Computed values

PBE predicts that spinel ZnSc$_{2}$Se$_{4}$ (remark: doubtful: it includes the strain energy of another functional's geometry) has a heat of formation of -1.40 eV/atom.

LDA predicts that an isolated sheet of ordered Sn$_{0.5}$Ge$_{0.5}$Bi$_{2}$Se$_{4}$ (Cm) (layer number N = 1) (remark: doubtful: it includes the strain energy of another functional's geometry) has a heat of formation of -0.31 eV/atom.

revPBE predicts that TiGeN$_{2}$O (Cc) (remark: doubtful: it includes the strain energy of another functional's geometry) has a heat of formation of -0.99 eV/atom.

PBE predicts that ordered Sr$_{0.5}$Ca$_{0.5}$ (P4/mmm) has a heat of formation of 0.01 eV/atom.

AM05 predicts that ordered HfTa$_{0.5}$Nb$_{0.5}$C$_{2}$ (C2/m) (remark: doubtful: it includes the strain energy of another functional's geometry) has a heat of formation of -0.88 eV/atom.

PBEsol gives ordered TiTa$_{0.5}$Nb$_{0.5}$VN$_{3}$ (C2) a heat of formation of -1.44 eV/atom.

PBEsol gives Zr$_{4}$Co$_{4}$BiSb$_{3}$ (P$\bar{4}$3m) a heat of formation of -0.74 eV/atom.

PBEsol gives Ti2TaNbMo2Si12 (C2) a heat of formation of -0.63 eV/atom.

PBE gives Ag$_{2}$CuSn (Pmn2$_{1}$) (remark: doubtful: it includes the strain energy of another functional's geometry) a heat of formation of 0.05 eV/atom.

PBE gives Mg4Zn3HgSe2Te6 (Cm) a heat of formation of -0.68 eV/atom.

PET-OMAD-S+D3(BJ) (machine-learned potential) predicts that ordered Cd$_{0.75}$Zn$_{0.25}$Te$_{0.25}$Se$_{0.75}$ (Amm2) has a heat of formation of -0.44 eV/atom.

PET-OMat-S (machine-learned potential) gives ordered Sn$_{0.375}$Ge$_{0.375}$Si$_{0.25}$ (Fmm2) a heat of formation of 0.09 eV/atom.

LDA predicts that ordered Pb$_{3}$Sn$_{2}$Se$_{1.5}$S$_{0.5}$Te$_{3}$ (C2) has a heat of formation of -0.37 eV/atom.

PBE predicts that Ir$_{3}$Co$_{8}$Ni$_{3}$ (P3m1) has a heat of formation of 0.06 eV/atom.

PBE predicts that ordered Na$_{0.5}$Li$_{0.5}$Ta$_{0.5}$Nb$_{0.5}$O$_{3}$ (R3) has a heat of formation of -2.62 eV/atom.

PET-OMat-S (machine-learned potential) gives ordered MgSn$_{0.5}$Si$_{0.5}$N$_{2}$ (I$\bar{4}$) a heat of formation of -0.78 eV/atom.

r²SCAN gives KAlTe$_{2}$ (I4/mcm) a heat of formation of -0.96 eV/atom.

LDA gives zinc blende carborundum (remark: doubtful: it includes the strain energy of another functional's geometry) a heat of formation of -0.27 eV/atom. In experiments on it, the formation enthalpy is -65.3 kJ/mol (cubic, beta, 298.15 K).

MACE-MPA-0 (machine-learned potential) predicts that Ni$_{2}$In$_{3}$ (P$\bar{3}$m1) has a heat of formation of -0.17 eV/atom. Measurements on it find a formation enthalpy of -104 kJ/mol (at 298 K).

PBEsol predicts that Zr2CO (P4/mmm) has a heat of formation of -1.83 eV/atom.

LAK gives ordered Ta$_{0.75}$Nb$_{0.25}$C (Pm$\bar{3}$m) a heat of formation of -0.66 eV/atom.

PBEsol predicts that HfGeSi4N8 (I-4) (remark: doubtful) has a heat of formation of -0.92 eV/atom.

rVV10 predicts that Nb6AlSn (Pm-3) (remark: doubtful: it includes the strain energy of another functional's geometry) has a heat of formation of -0.14 eV/atom.

PET-MAD-S 1.6+D3(BJ) (machine-learned potential) gives CaMgRb$_{2}$F$_{6}$ (Fm$\bar{3}$m) a heat of formation of -3.71 eV/atom.